Simulation summary

## Ca3Zr2TiO9 in P2_1/c, No. 14
DFT-HSE06 results
computed band gap: 4.8 eV

## LiPdCuAs in F-43m, No. 216
DFT-r2SCAN results
computed band gap: 0.0 eV

## delafossite copper scandium oxide in R-3m, No. 166
DD-r2SCANH with spin-orbit coupling results
computed band gap: 3.9 eV
lab value: optical gap = 3.88 eV (3-layer polytype, powder, UV-vis absorption spectra)

## CuAsTe2 in R3m
DFT-HSE06 results
computed band gap: 0.5 eV

## Ti2CF2 MXene
r2SCAN+rVV10 results
computed band gap: 0.0 eV

## rubidium germanium triiodide (RbGeI3) in Pna2_1, No. 33
DFT-HSE06 results
computed band gap: 2.0 eV

## NaBaP in P-62m, No. 189
DD-r2SCANH with spin-orbit coupling results
computed band gap: 1.9 eV

## Ac2ScAlO6 in Fm-3m, No. 225
DFT-HSE06 results
computed band gap: 5.3 eV

## RbVB2O6 in Pna2_1, No. 33
DFT-HSE06 results
computed band gap: 4.1 eV

## SrSmO(BO3) in Amm2
DFT-PBEsol results
remark: 4f levels left out
computed band gap: 3.2 eV

## SrGa2P2 in P63/mmc
r2SCAN+rVV10 results
computed band gap: 0.3 eV

## CaMgCdBr6 in P312, No. 149
DFT-HSE06 results
computed band gap: 4.6 eV

## AgNbCl6 in P312, No. 149
DFT-HSE06 results
computed band gap: 2.2 eV

## HfGeSb2Te6 in Cm, No. 8
r2SCAN+rVV10 results
computed band gap: 0.4 eV

## AgSbCl6 in R-3, No. 148
r2SCAN+rVV10 results
computed band gap: 1.3 eV

## Lu4Nb3VO16 in C2, No. 5
DFT-r2SCAN results
computed band gap: 3.2 eV

## rhombohedral barium metatitanate
DD-RSH-CAM with spin-orbit coupling results
computed band gap: 4.9 eV
lab value: BaTiO3 (P4mm): band gap = 3.2 eV (undoped)

## AuGaPo2 in I-42d, No. 122
r2SCAN+rVV10 results
computed band gap: 0.0 eV

## SrGe2As2 in R-3m, No. 166
vdW-DF3-opt2 results
computed band gap: 0.0 eV

## NaH2SI in Pmma, No. 51
HSE06+D3 results
computed band gap: 5.0 eV

## BaMg2Se3 in Immm, No. 71
DFT-HSE06 results
computed band gap: 2.4 eV

## sodium tetrachloroiodate (NaICl4) in I4/mcm, No. 140
DFT-HSE06 results
computed band gap: 3.2 eV

## MgCd7O8 in P3m1, No. 156
DFT-r2SCAN results
computed band gap: 0.5 eV

## LaBN2 in Cmc2_1, No. 36
DFT-r2SCAN results
computed band gap: 2.4 eV

## CsLaCdTe3 in Cmcm, No. 63
r2SCAN+rVV10 results
computed band gap: 2.1 eV

## defect chalcopyrite cadmium indium telluride
DFT-HSE06 results
computed band gap: 1.7 eV
lab value: band gap = 1.2 eV (295 K, photocurrent spectroscopy)

## RbAg3Te2 in C2/m, No. 12
DFT-HSE06 results
computed band gap: 0.9 eV

## Co2NiBe2B in Cmcm, No. 63
DFT-r2SCAN results
computed band gap: 0.0 eV

## cesium lithium yttrium bromide (Cs2LiYBr6) in Fm-3m, No. 225
r2SCAN+rVV10 results
computed band gap: 4.5 eV
lab value: band gap = 5.7 eV

## LiNpO4 in R-3m, No. 166
DFT-HSE06 results
computed band gap: 2.4 eV

## potassium pyrosulphate (K2S2O7) in C2/m, No. 12
DFT-HSE06 results
computed band gap: 7.0 eV

## Cs2OsWO8 in I-42m
DFT-r2SCAN results
computed band gap: 1.2 eV